Simulation summary

compound & space group & system & functional & remark & result & expt. \\
\hline
Ta3Cu5 & Cmmm & - & PET-OMat-S (machine-learned potential) & doubtful: it relaxed to a cell whose proportions differ from the given one's by over 8% & lowest optical-branch frequency at the BZ center (negative for an imaginary mode) 26.84 1/cm & - \\
Pb2SnCdTe4 & R-3m, No. 166 & - & SevenNet-0 (machine-learned potential) & - & bulk modulus B0 40 GPa & - \\
WMnAs & P4/nmm, No. 129 & - & revTPSS & not the ground state & computed E_gap 0.00 eV & - \\
CaMoO4 & I41/a & at 16 GPa & HSE06 hybrid DFT & - & computed minimum vertical band gap 4.977 eV & CaMoO4 (I41/a) at ambient pressure: band gap = 4.76 eV (single crystal, optical absorption edge) \\